wurtzite BN, [1-100], [11-20] shear strain component = +2.25%; non-SCC DFTB (tight binding) (remark: without LO-TO splitting); top zone-centre optical mode: 966 cm^-1 [experimental value: unstrained BN (hexagonal, P63/mmc): highest zone-centre phonon 1370 cm⁻¹ (Lorentz oscillator parameters from literature infrared data)]
MgNiTi4O8 (F-43m); PET-OMat-S (machine-learned potential) (remark: without LO-TO splitting); top zone-centre optical mode: 607 cm^-1
WZrS2Se2 (Pm); GFN1-xTB (tight binding) (remark: doubtful: it relaxed to a cell whose proportions differ from the given one's by over 8%; without LO-TO splitting); top zone-centre optical mode: 365 cm^-1
Cs4Au6S5 (P31m), +0.5% uniaxial strain along [0001]; DFT (PBEsol) (remark: without LO-TO splitting); top zone-centre optical mode: 356 cm^-1